Ca3Ga2O6 in I4/mmm
functional: r2SCAN+D3(BJ)-ATM
volume: 12 Å^3/atom

tetragonal BaPtAuGe2 (barium platinum gold germanide) in I-4m2
functional: r2SCAN+SOC
volume: 23 Å^3/atom

cubic IrRhZnSi (iridium rhodium zinc silicide) in F-43m
functional: DFT (r2SCAN)
volume: 13 Å^3/atom

monoclinic SrMoF6 (strontium molybdenum fluoride) in C2/m, -0.75% biaxial strain in the (100) plane
functional: DFT-PBEsol
volume: 15 Å^3/atom

Ag2CuSiS4 in I-4
functional: SevenNet-l3i5 (machine-learned potential)
volume: 21 Å^3/atom

trigonal rubidium tellurite (Rb2TeO3) in P321, -0.75% biaxial strain in the (0001) plane
functional: DFT-PBEsol
volume: 22 Å^3/atom
measured: unstrained Rb2TeO3 (C2/m): volume = 22.73 Å³/atom (diffraction)

trigonal SrLa2Se3 (strontium lanthanum selenide) in P-3m1
functional: MS0
volume: 29 Å^3/atom

anatase (titanium dioxide), -0.75% uniaxial strain along [100]
functional: GFN1-xTB (tight binding)
volume: 10 Å^3/atom
measured: unstrained TiO2 (I41/amd): volume = 11.36 Å³/atom (diffraction)

monoclinic CGeSi4 in Cm
functional: DFT (LDA)
volume: 16 Å^3/atom

9R-ZnS in R3m
functional: hybrid DFT (HSE06)
volume: 20 Å^3/atom
measured: ZnS (4-layer polytype, P63mc): volume = 19.81 Å³/atom (diffraction)

orthorhombic PbSi4C in Imm2, -1.2% uniaxial strain along [010]
functional: r2SCAN+SOC
volume: 19 Å^3/atom

monoclinic niobium disulfide (NbS2) in Cm
functional: DFT (LDA)
volume: 18 Å^3/atom

monoclinic CoRhO4 (cobalt rhodium oxide) in P2/m
functional: vdW-DF2
remark: doubtful
volume: 12 Å^3/atom

monoclinic MnHgCl2 (manganese mercury chloride) in C2/m
functional: hybrid DFT (HSE06)
remark: doubtful: it relaxed to a cell whose proportions differ from the given one's by over 8%
volume: 31 Å^3/atom

tetragonal intermetallic SrScGa in P4/nmm
functional: DFT (r2SCAN)
volume: 29 Å^3/atom

tetragonal intermetallic NbMoRhAl in P4mm
functional: DFT-PBEsol
volume: 15 Å^3/atom

MoSi2-type Cr2Al, -0.8% biaxial strain in the (110) plane
functional: MS2
volume: 12 Å^3/atom

monoclinic bismuth telluride (Bi2Te3) in C2/m
functional: rVV10
volume: 36 Å^3/atom
measured: Bi2Te3 (R-3m): volume = 33.87 Å³/atom (diffraction)

trigonal SrMg2AsP in P3m1, 1 + 1 superlattice
functional: DFT-PBEsol
volume: 24 Å^3/atom

monoclinic ZrIr2SSe5 in Cm, at 3 GPa
functional: rVV10
volume: 21 Å^3/atom

rhombohedral Ba3In4O9 (barium indium oxide) in R32
functional: PBEsol+D3
volume: 15 Å^3/atom

MgCuPtZn3 in Amm2
functional: DFT-PBEsol
volume: 15 Å^3/atom

tetragonal intermetallic Ta2WNb2 in I4mm
functional: r2SCAN+SOC
volume: 18 Å^3/atom

trigonal InGa4AlSb6 (indium gallium aluminum antimonide) in P3m1
functional: hybrid DFT (HSE06)
volume: 30 Å^3/atom